C7H13ClN2O (P-1): calculated and measured properties

Volume. Calculations give 8.88 Å³/atom with r2SCAN+rVV10. Experiment gives 9.50 Å³/atom (diffraction).